Formula & Space group & System & Theory & Remark & Result & observed \\
\hline
TiNi$_{6}$Al intermetallic & Pmm2 & - & DFT-PBEsol & - & V/N 11.1 Å³ per atom & - \\
cesium hexachloroniobate(V) & R$\bar{3}$m & - & DFT-PBEsol & doubtful & reciprocal of the direction-averaged inverse hole effective mass 2.050 mₑ & - \\
PbSrCu$_{2}$Lu$_{2}$S$_{6}$ & Amm2 & uniaxially strained by +0.75% along [100] & DFT-HSE06 & - & V/N 21.3 Å³ per atom & - \\
tungsten iron phosphide (W$_{2}$Fe$_{3}$P) & P6$_{3}$/mmc & - & DFT-r2SCAN & doubtful & E$_{form}$ -0.09 eV atom⁻¹ & - \\
Co$_{3}$CuAl$_{4}$ intermetallic & P4/mmm & - & MACE-MPA-0 (machine-learned potential) & - & E$_{form}$ -0.51 eV atom⁻¹ & - \\
strontium tin telluride (SrSn$_{2}$Te$_{3}$) & P$\bar{3}$m1 & - & rVV10+SOC & - & Debye temperature Θ$_{D}$ from the average sound velocity 202.8 K & - \\
Mg$_{2}$Ni$_{2}$Al intermetallic & Immm & - & MACE-MPA-0 (machine-learned potential) & - & V/N 15.6 Å³ per atom & - \\
lanthanum manganese germanide (LaMnGe) & Pmmn & spiral magnetic structure, 90° turn angle & DFT-PBEsol & - & length of lattice vector a 4.195 Å; b lattice parameter 4.223 Å; lattice parameter c 7.035 Å; D$_{calc}$ 7.102 g/cm3; mean NN distance 2.696 Å & - \\
B2 AlPt & Pm$\bar{3}$m & - & DFT-PBEsol & - & compression modulus 203 GPa & - \\
krypton & Im$\bar{3}$m & - & HSE06+D3 & - & computed minimum direct band gap 8.642 eV; energy relative to fcc 4.28 meV/atom & Kr (Fm-3m): band gap 11.6 eV (exciton series limit in absorption and reflection) \\
La3BiSe2 & P-3m1 & +1% biaxial strain in the (0001) plane & BEEF-vdW & - & density of states within about 0.2 eV of the Fermi energy 0.635 states/eV per atom; elastic strain energy 1.338 meV/atom; average in-plane stress (tensile positive) 0.721 GPa & - \\
Fe2Cu3Ge & P63/mmc & - & DFT-PBEsol & - & E$_{form}$ 0.15 eV atom⁻¹ & - \\
VCu$_{3}$SSe$_{3}$ & R3m & - & HSE12s & - & lowest zone-center optical phonon frequency (negative if imaginary) 68.56 1/cm & - \\
BaSiSb2O8 & C2/m & - & DFT (LDA) & - & computed energy band gap 1.94 eV & - \\
VPdSi & Pnma & - & DFT-r2SCAN & - & magnetic moment per atom 0.36 μB per atom & - \\
ZrTaSTe$_{3}$ & P3m1 & - & rVV10 & without LO-TO splitting & highest Γ-point phonon frequency 276 1/cm & - \\
IrInF6 & R-3m & - & DFT-PBEsol & doubtful & V/N 19.6 Å³ per atom & - \\
cesium sodium arsenide (CsNa$_{2}$As) & R$\bar{3}$m & - & DFT-PBEsol & - & E$_{form}$ -0.34 eV atom⁻¹ & - \\
Cd$_{2}$Pb$_{4}$O$_{4}$BrCl$_{3}$ & P1 & ε$_{biax}$ = +1.5% in the (010) plane & r²SCAN+rVV10 & - & V/N 22.1 Å³ per atom & - \\
L12 Pd$_{3}$V & - & uniaxially strained by +4.5% along [001] & WC & - & density of states within about 0.2 eV of the Fermi energy 1.222 states/eV per atom; average v$_{F}$ 2.095 10⁵ m/s; degree of spin polarisation around E$_{F}$ 85.59 %; maximum local spin moment 1.347 Bohr magnetons & - \\
TaNbS4 & P1 & - & vdW-DF-cx & - & density of states within about 0.4 eV of the Fermi energy 0.651 states/eV per atom & - \\
hafnium niobium sulfide (HfNbS$_{4}$) & P$\bar{3}$m1 & - & r²SCAN+rVV10 & - & V/N 20.9 Å³ per atom & - \\
magnesium lanthanum oxide (MgLa$_{3}$O) & Pm$\bar{3}$m & P = 1 GPa & DFT-PBEsol & - & computed energy band gap 0.00 eV & - \\
neptunium disilicide & C2/c & ε$_{biax}$ = +2% in the (010) plane & N12 & - & magnetic moment per atom 0.00 μB per atom & - \\
NiPtCuAl$_{3}$ intermetallic & Pmm2 & - & HSEsol & - & computed energy band gap 0.00 eV & - \\
Si3As4 & P-43m & -3% uniaxial strain along [111] & PET-MAD-S 1.6 (machine-learned potential) & - & V/N 21.5 Å³ per atom & - \\
MnFe$_{3}$ intermetallic & R$\bar{3}$m & uniaxial ε_[0001] = +2.4%, ε$_{⊥}$ = 0 & DFT-PBEsol & - & magnetic moment per atom 1.82 μB per atom & - \\
Mn$_{5}$Al intermetallic & Cmmm & - & DFT-PBEsol & - & density of states within about 0.2 eV of the Fermi energy 1.097 states/eV per atom; degree of spin polarisation around E$_{F}$ 48.56 %; G$_{VRH}$ 98.70 GPa; Hill Young's modulus E$_{H}$ 256.4 GPa; maximum local spin moment 2.507 Bohr magnetons; Poisson's ratio ν$_{H}$ in the Hill approximation 0.299 & - \\
Pd3Hg4 & Immm & - & MACE-MPA-0 (machine-learned potential) & - & V/N 18.9 Å³ per atom & - \\
MoWSeTe$_{3}$ & P$\bar{6}$m2 & - & DFT (LDA) & - & computed energy band gap 0.42 eV & - \\
Hf$_{5}$MnRh$_{4}$ intermetallic & P4/mmm & - & DFT-PBEsol & - & compression modulus 191 GPa & - \\
TiNbS$_{2}$Se$_{2}$ & R3m & P = 3 GPa & r²SCAN+rVV10 & - & density of states within about 0.2 eV of the Fermi energy 0.596 states/eV per atom & - \\